MgScInGa in Pmmm / r2SCAN+D3(BJ)-ATM / volume 19.6 Å³/atom
Cu2Al2STe3 in C2 / r²SCAN / lattice constant a 12.93 Å / lattice constant b 5.851 Å / lattice constant c 5.859 Å / density 4.977 g/cm³ / mean distance to the nearest neighbour 2.414 Å / β of the conventional cell 116.2 °
MgBeGe2As4 in I-4 / MACE-MPA-0 (machine-learned potential) (remark: without LO-TO splitting) / top optical phonon 470 cm-1
PdAgO2 in Pmmm, under biaxial strain of -1% in the (001) plane / PBEsol (remark: without LO-TO splitting) / top optical phonon 541 cm-1
InAl3N4 in Amm2 / HSE06 / theoretical band gap 3.17 eV
ZnTa2O6 in P42/mnm / WC (remark: doubtful: it includes the strain energy of another functional's geometry) / energy of formation -2.57 eV/atom
Ru2CoAl4 in R-3m / optPBE-vdW / energy of formation -0.50 eV/atom
TiMoPtNi in Pmmm / PBEsol / phonon-limited resistivity at 300 K 15.3 μΩ cm
Mg3BN3 in P4/mmm / r²SCAN / volume 10.6 Å³/atom; vs measured: Mg3BN3 (P63/mmc): volume = 12.46 Å³/atom (diffraction)
Ba2PbGeO6 in P21 / LDA (remark: doubtful: it includes the strain energy of another functional's geometry) / energy of formation -2.21 eV/atom
MgCdSi2Sb2P2 in C2 / r2SCAN+rVV10 / energy of mixing from MgCdSi2P4 and MgCdSi2Sb4 in the I-4 structure 55.21 meV/atom
Pt in I4/mmm / r²SCAN / density 20.93 g/cm³ / mean distance to the nearest neighbour 2.711 Å / lattice constant a 3.379 Å / lattice constant c 2.711 Å / shortest distance from Pt to another atom 2.711 Å; vs measured: Pt (cubic close-packed, Fm-3m): density = 21.46 g/cm³
Pt2Al in Cmc21 / EAM (force field) (remark: doubtful: it relaxed to a cell whose proportions differ from the given one's by over 8%) / shear modulus (Hill average) 35.48 GPa / Young's modulus (Hill average) 100.0 GPa / Poisson's ratio (Hill average) 0.409 / longitudinal speed of sound in a polycrystal 3.932 km/s / transverse speed of sound in a polycrystal 1.542 km/s / elastic Debye temperature 208.8 K
MnPtO4 in I41md / SevenNet-l3i5 (machine-learned potential) (remark: not the ground state; without LO-TO splitting) / top optical phonon 704 cm-1
MgGeP2O8 in C2/m, -1% uniaxial strain along [001] / r2SCAN-L / theoretical smallest direct gap 3.767 eV
NbNiGe in P4/nmm / PBEsol / elastic constant C33 317.9 GPa / elastic constant C44 81.53 GPa / Drude plasma energy (mean over directions) 3.651 eV / Drude plasma energy (in the basal plane) 3.002 eV / Drude plasma energy (along c) 4.687 eV / resistivity times mean free path, ρλ (mean over directions) 11.84 10⁻¹⁶ Ω m²
AuAgSn in F-43m / PBEsol / elastic constant C44 10.06 GPa / Poisson's ratio (Hill average) 0.462 / longitudinal speed of sound in a polycrystal 3.047 km/s / transverse speed of sound in a polycrystal 0.809 km/s / elastic Debye temperature 98.50 K
SnGeSi4 in I-4m2, -2.25% biaxial strain in the (001) plane / r2SCAN0 / theoretical smallest direct gap 1.693 eV
KNaMg2As2 in P4mm / PBEsol (remark: without LO-TO splitting) / top optical phonon 300 cm-1
L12 HfPt3 in Pm-3m, -1.5% biaxial strain in the (001) plane / r2SCAN+D3(BJ)-ATM+SOC / volume 15.7 Å³/atom; vs measured: unstrained HfPt3 (P63/mmc): volume = 15.83 Å³/atom (diffraction)
BaCu2HfS4 in I222, on the lattice of BaCu2HfSe4 / SCAN / theoretical smallest direct gap 1.982 eV
Ti6Zn2AlIn3 in I4mm / PBEsol / energy of formation -0.24 eV/atom
CsGaSe2 in C2/c, under an applied pressure of 0.5 GPa / r²SCAN / lowest optical phonon at the zone centre (negative if imaginary) 29.11 cm⁻¹ / mean electronic relative permittivity 4.113 / long-wavelength refractive index (mean over directions) 2.028
LaSnN2I in P21/m, at 2 GPa / HSE06 / lowest optical phonon at the zone centre (negative if imaginary) 49.88 cm⁻¹